First-principles data

DFT-LDA gives triclinic AuInTeSe (P1, No. 1) an average volume per atom of 26.3 Å3/atom.
HISS gives Ba2Hg (I4/mmm) a calculated VBM–CBM gap of 0.00 eV.
LAK predicts that ScTe (P-6m2) has an average volume per atom of 26.4 Å3/atom. In experiments on ScTe (P63/mmc), the volume is 24.71 Å³/atom (293 K, diffraction).
DFT (PBEsol) predicts that tetragonal Ti2PdSi2 (P4/mbm, No. 127) has a bulk elastic modulus of 170 GPa.